Q: What does PET-OMat-S (machine-learned potential) give for BiMgSbSc (#129)?
A: The shear modulus (Hill average) is 22.46 GPa, the Young's modulus (Hill average) is 58.53 GPa, the elastic constant C11 is 79.11 GPa, the elastic constant C12 is 49.80 GPa, the elastic constant C13 is 27.21 GPa and the elastic constant C33 is 81.43 GPa.

Task: estimate the PET-OMat-S+D3(BJ) (machine-learned potential) result for InN₃ScY (#63).
Answer: shear modulus (Hill average) 110.8 GPa, Young's modulus (Hill average) 273.8 GPa, highest zone-centre vibration of the computed cell 542.8 cm⁻¹, energy relative to the I4mm order -5.289 meV/atom, Poisson's ratio (Hill average) 0.235 and longitudinal speed of sound in a polycrystal 7.145 km/s

Q: What does MACE-MPA-0 (machine-learned potential) give for AlAsB₄P₄ (#44)?
A: The shear modulus (Hill average) is 62.19 GPa, the Young's modulus (Hill average) is 157.8 GPa, the Poisson's ratio (Hill average) is 0.269, the Vickers hardness (empirical estimate) is 9.391 GPa, the longitudinal speed of sound in a polycrystal is 7.710 km/s and the transverse speed of sound in a polycrystal is 4.336 km/s.

Q: What does PET-MAD-S 1.6 (machine-learned potential) give for AuInPdSn (#156)?
A: The shear modulus (Hill average) is 23.57 GPa, the Young's modulus (Hill average) is 64.99 GPa, the elastic constant C11 is 113.5 GPa, the elastic constant C12 is 96.43 GPa, the elastic constant C13 is 56.93 GPa and the elastic constant C33 is 157.1 GPa.

Q: What does MACE-MPA-0 (machine-learned potential) give for cubic PbHfO3 (Pm-3m)?
A: The shear modulus (Hill average) is 86.55 GPa, the Young's modulus (Hill average) is 222.4 GPa, the elastic constant C11 is 318.5 GPa, the elastic constant C12 is 99.32 GPa, the elastic constant C44 is 73.87 GPa and the Poisson's ratio (Hill average) is 0.285.

Task: estimate the PW91 result for AlGaN₂ (#156).
Answer: shear modulus (Hill average) 109.0 GPa, Young's modulus (Hill average) 271.6 GPa, elastic constant C11 334.3 GPa, elastic constant C12 114.6 GPa and elastic constant C13 85.70 GPa

Task: estimate the PET-MAD-S 1.6 (machine-learned potential) result for cubic BaO₃Ti (#221).
Answer: shear modulus (Hill average) 114.2 GPa, Young's modulus (Hill average) 279.6 GPa, elastic constant C11 301.0 GPa, elastic constant C12 103.0 GPa, elastic constant C44 125.6 GPa and Poisson's ratio (Hill average) 0.224
When it is measured, the Young's modulus is 120 GPa (cubic, ceramic, above Tc), the C11 is 214 GPa (cubic), the C12 is 140 GPa (cubic) and the C44 is 119 GPa (cubic). When BaO3Ti (P4mm) is measured, the Poisson's ratio is 0.31 (polycrystal). When BaO3Ti (tetragonal, P4mm) is measured, the shear modulus is 67 GPa (293 K, polycrystal average from single-crystal data).

Q: What does PET-OMat-S (machine-learned potential) give for Al₂GaIn₂N₅ (#160)?
A: The shear modulus (Hill average) is 82.87 GPa, the Young's modulus (Hill average) is 210.0 GPa, the elastic constant C11 is 272.2 GPa, the elastic constant C12 is 86.87 GPa, the elastic constant C13 is 74.77 GPa and the elastic constant C33 is 340.3 GPa.